Task: estimate the DFT (r2SCAN) result for RuSeS [P2_13].
Answer: magnetization M 0.00 μB/atom

Q: What does r2SCAN+U linear response, Monte Carlo give for α-Fe2O3 [R-3c] (transition: Néel)?
A: The antiferromagnetic ordering temperature T_N from linear-response exchange parameters is 808 K.
As measured, Fe2O3 (R-3c) has a Néel temperature of 950 K (α, to weak ferromagnet).

Q: What does DFT (r2SCAN) give for Lu2GaAlO6 [P21/c]?
A: The density is 8.76 g/cm3, the decomposition energy ΔEd (compound minus competing phases) is 24 meV per atom and the energy of cohesion is 6.50 eV/atom.

Task: estimate the DFT (r2SCAN) result for IrPdPt7Pb [I4/mmm].
Answer: B0 228 GPa

Q: What does DFT (r2SCAN) give for AlP3O9 [C2/c]?
A: The magnetization M is 0.00 μB/atom.

Q: What does r2SCAN+rVV10 give for KOsO2F2 [I4/mcm]?
A: The calculated band gap is 0.00 eV.

Task: estimate the DFT (r2SCAN) result for Y3Pt5Al6 [Immm].
Answer: cell volume per atom 17.7 Å3/atom

Task: estimate the DFT (r2SCAN) result for CeY3S6 [P2_1/m].
Answer: density 4.16 g/cm3, decomposition energy ΔEd (compound minus competing phases) -11 meV per atom and energy of cohesion 5.83 eV/atom

Task: estimate the DFT (r2SCAN) result for RhPtAs [Pnma].
Answer: calculated band gap 0.00 eV

Q: What does DFT (r2SCAN) give for V2P2O7 [C2/m]?
A: The maximum local magnetic moment is 2.24 μB, the saturation magnetic polarisation Js is 0.00 T and the lowest energy among non-FM spin configurations, referenced to FM is -36 meV per magnetic atom.

Task: estimate the DFT (r2SCAN) result for YAg3O [P4/nmm].
Answer: cell volume per atom 18.2 Å3/atom

Task: estimate the DFT-PBE result for elpasolite Cs2KEuF6.
Answer: density 4.16 g/cm3, decomposition energy ΔEd (compound minus competing phases) -16 meV per atom, energy of cohesion 4.24 eV/atom and DOS at EF 1.47 per eV per atom

Task: estimate the DFT (r2SCAN) result for Zr3FeAl3Si2 [P-62m].
Answer: cell volume per atom 16.5 Å3/atom

Q: What does DFT (r2SCAN) give for CaThF6 [Cmmm]?
A: The density is 6.32 g/cm3, the decomposition energy ΔEd (compound minus competing phases) is 5 meV per atom and the energy of cohesion is 6.04 eV/atom.

Task: estimate the DFT (r2SCAN) result for LuTaOs2 [Fm-3m].
Answer: formation energy per atom -0.43 eV/atom

Task: estimate the r2SCAN+rVV10 result for CaSc2I6 [P312].
Answer: maximum local magnetic moment 0.44 μB and saturation magnetic polarisation Js 0.00 T

Q: What does DFT (r2SCAN) give for rhombohedral aluminium carbide [R-3m]?
A: The cell volume per atom is 11.5 Å3/atom.
When it is measured, the volume is 11.42 Å³/atom (diffraction).

Q: What does an optimally tuned hybrid (PBE-based, with a spin-orbit correction) give for CdSeO4·H2O [P21/c]?
A: The excess of the minimum direct energy gap over Eg as predicted by the optimally tuned hybrid is 0.00 eV.

Task: estimate the DFT (r2SCAN) result for TiFe6Ga6 [Immm].
Answer: density 7.48 g/cm3, decomposition energy ΔEd (compound minus competing phases) -6 meV per atom, energy of cohesion 4.04 eV/atom and DOS at EF 0.42 per eV per atom

Task: estimate the r2SCAN+U result for cobalt monofluoride (CoF) [P1].
Answer: cell volume per atom 13.4 Å3/atom

Task: estimate the hybrid DFT (HSE06) result for magnesium aluminum hydride (MgAl2H8) [P2].
Answer: calculated band gap 4.69 eV

Task: estimate the hybrid DFT (HSE06) result for KSbS2 [Cc].
Answer: calculated smallest direct band-gap energy Eg,dir 2.39 eV
As measured, KSbS2 (C2/c) has a band gap of 1.67 eV (polycrystal, 300 K, database entry flagged as not calculated).

Q: What does hybrid DFT (HSE06) give for sodium hexachloroniobate (NaNbCl6) [P312]?
A: The calculated band gap is 3.35 eV.

Task: estimate the HSEsol result for barium hexathiohypodiphosphate (Ba2P2S6) [P2_1/c].
Answer: calculated band gap 4.18 eV
When it is measured, the band gap is 4.3 eV (powder, 295 K, UV-vis diffuse reflectance).

Q: What does hybrid DFT (HSE06) give for CdB6O10 [C2]?
A: The calculated smallest direct band-gap energy Eg,dir is 5.78 eV, the density is 3.09 g/cm3 and the decomposition energy ΔEd (compound minus competing phases) is 68 meV per atom.

Q: What does DFT (r2SCAN) give for BaAgPb [P-6m2]?
A: The cell volume per atom is 31.9 Å3/atom.

Q: What does DFT-PBE give for MnPbAs [P4/nmm]?
A: The maximum local magnetic moment is 3.22 μB, the saturation magnetic polarisation Js is 0.00 T, the absolute spin polarisation at the Fermi level is 0.0 % and the lowest energy among non-FM spin configurations, referenced to FM is -93 meV per magnetic atom.

Task: estimate the DFT (r2SCAN) result for Ta5W3 [P4/mmm].
Answer: density 17.64 g/cm3, decomposition energy ΔEd (compound minus competing phases) 2 meV per atom and DOS at EF 0.86 per eV per atom

Q: What does DFT (r2SCAN) give for BaYCuS3 [Cmcm] (gap: HSE06, wavelength: 589, thickness: 500)?
A: The calculated Kane energy parameter of the lowest vertical band-to-band transition is 0.01 eV.

Q: What does r2SCAN+U give for GaCr2WO8 [Imm2]?
A: The cell volume per atom is 10.2 Å3/atom.

Task: estimate the DFT (r2SCAN) result for La2HgCd2As4 [P3m1].
Answer: cell volume per atom 27.3 Å3/atom

Task: estimate the PBE+U result for CoFeO(AsO4) [C2/c].
Answer: cell volume per atom 12.3 Å3/atom